Calculated properties

crystal  space group  system  method  remark  EA [eV]  measured
ordered ZnSe0.8Te0.2  I-4m2  (100) surface, t_film = 6.1 Å  HSEsol  -  3.51  -
Bi2Br3I3  Cm  sheet, 2 layers  r²SCAN+rVV10  doubtful  3.95  -
BiSb3Se4Te2  Pm  nanosheet, layer number N = 1  DFT-LDA  -  4.81  -
CdSiCTe  R3m  (11-20) surface, 7.8 Å film  WC  -  4.39  -
Na2Zn2S3  P21/c  (010) surface, t_film = 10.6 Å  HSE06@PBE  -  2.32  -
lanthanum tantalate  P2/c  (010) surface, t_film = 11.3 Å  PBE0@PBE  -  1.54  -
argutite (germanium dioxide)  -  (001) surface, t_film = 4.4 Å  HSE06@PBE  -  6.30  -
rock-salt sodium bromide  -  (110) surface, t_film = 12.6 Å  GGA-PBEsol  -  2.33  NaBr (Fm-3m): electron affinity = 0.4 eV (experimental parameter quoted from the review by Poole et al.)